Crystal, Symmetry, System, Method, Remark, Result, measured
(NH4)6Sb4(SO4)3F12, No. 143, -, BLYP, it relaxed far from the starting structure, static dielectric constant 9.9, "static permittivity 7.6 (single crystal, along a, independent of temperature)"
chalcopyrite CuInS2, No. 122, -, MS2, -, volume 21.2 Å³/atom, volume 21.04 Å³/atom (diffraction)
Tl6SeI4, No. 128, on the r2SCAN+rVV10 structure, r2SCAN0, -, calculated band gap 2.75 eV, "band gap 1.86 eV (tetragonal, direct)"
TiS3, No. 11, -, HSE06, without LO-TO splitting, highest zone-center phonon 591 cm-1, "highest zone-centre phonon 556 cm⁻¹ (monoclinic, 300 K, Raman spectroscopy)"